| crystal | symmetry | method | elastic stiffness constant C33 [GPa] | elastic stiffness constant C44 [GPa] | isotropic Poisson ratio (VRH) | speed of sound (longitudinal, polycrystalline) [km s⁻¹] | transverse sound velocity v_t of the polycrystalline aggregate [km s⁻¹] | Debye temperature from elastic constants [K] | lab value |
|---|---|---|---|---|---|---|---|---|---|
| LuNi₂B₂C | I4/mmm | PBEsol | 325.1 | 59.93 | 0.329 | 5.970 | 3.016 | 463.1 | C33 = 306.8 GPa (77 K, ultrasonic phase method), C44 = 59.7 GPa (77 K, ultrasonic phase method), Debye temperature = 360 K (calorimetric, specific heat) |